Task: estimate the DFT-r2SCAN result for a (100)-oriented surface of ordered FrBr0.8I0.2 (space group Immm) (t_film = 5.2 Å).
Answer: electron affinity χ 1.2 eV

Task: estimate the DFT-PBEsol result for a (10-10)-oriented surface of Ni3In (space group P63/mmc) (t_film = 4.6 Å).
Answer: calculated energy band gap 0.0 eV
In experiments on bulk Ni3In (P63/mmc), the band gap is 0 eV (a metal, no gap).

Q: What does DFT-r2SCAN give for a (010)-oriented surface of ordered Cd0.5Zn0.5O (space group Cmc21) (t_film = 12.6 Å)?
A: The electron affinity χ is 5.2 eV.

Task: estimate the HSE06+D3 result for TiS2 (space group P63mc).
Answer: volume per atom 20 Å³/atom
Experiment gives TiS2 (C2/m) a volume of 39.12 Å³/atom (diffraction).

Q: What does HISS give for a (001)-oriented surface of Cu2Ge (space group P4/nmm) (t_film = 11.9 Å) (remark: doubtful)?
A: The density of states within about 0.2 eV of the Fermi energy is 0.300 states/eV per atom.

Task: estimate the DFT-r2SCAN result for NbMo2 (space group Fd-3m).
Answer: volume per atom 17 Å³/atom

Task: estimate the DFT-HSE06 result for Ru substituting for Ge in Bi2Ge3O9 (space group P63/m) (1 in 6).
Answer: calculated largest gap near EF 2.765 eV and calculated E_gap (HOMO-LUMO) 2.765 eV

Q: What does DFT (LDA) give for SrCaCo4B4 (space group F222)?
A: The calculated energy band gap is 0.0 eV.

Task: estimate the HISS+SOC result for the (101) surface of Cs2TeCl4I2 (space group I4/mmm) (18.8 Å film).
Answer: electron affinity χ 3.6 eV

Task: estimate the MACE-MPA-0 (machine-learned potential) result for Mg2CdZnSe4 (space group I-42m).
Answer: GH 18.07 GPa, Young's modulus (Voigt–Reuss–Hill average) 47.93 GPa, stiffness matrix element C11 60.90 GPa, stiffness matrix element C12 39.61 GPa, stiffness matrix element C13 39.00 GPa and stiffness matrix element C33 57.94 GPa

Q: What does DFT-HSE06 give for a (110)-oriented surface of ordered Ba0.5Sr0.5Te (space group P4/mmm) (t_film = 6.8 Å)?
A: The calculated energy band gap is 2.7 eV.

Q: What does DFT-r2SCAN give for a Cl-for-O substitution (Cl_O) (3-fold site) in La2PbSnO6 (space group R3) (site fraction 1/24)?
A: The lattice parameter along the a axis is 6.108 Å, the length of lattice vector c is 15.74 Å, the average distance from the impurity site to its closest neighbour is 2.652 Å and the ΔV/V (per-atom volumes) is 3.917 %.

Q: What does DFT-PBEsol give for neutral antisite Ir on the Zr sublattice (Ir_Zr) in Zr3IrCoNiAl3 (space group P3) (27-site supercell)?
A: The density of states within about 0.4 eV of the Fermi energy is 0.594 states/eV per atom.

Q: What does AM05 give for a (11-20)-oriented surface of Co2NiSi3 (space group P-3m1) (t_film = 7.8 Å)?
A: The E_vac − EF is 4.7 eV.

Task: estimate the DFT-r2SCAN result for a Mg-for-Ag substitution (Mg_Ag) in Y5Rh2Ag (space group Fmmm) (site fraction 1/4).
Answer: energy of substitution 0.7 eV

Task: estimate the SCAN+rVV10 result for the neutral Se self-interstitial (Se_i) in ZrSn3S7Se (space group P1) (pure-element reservoirs, 24-atom supercell) (remark: doubtful: it includes the strain energy of another functional's geometry).
Answer: E_f 1.0 eV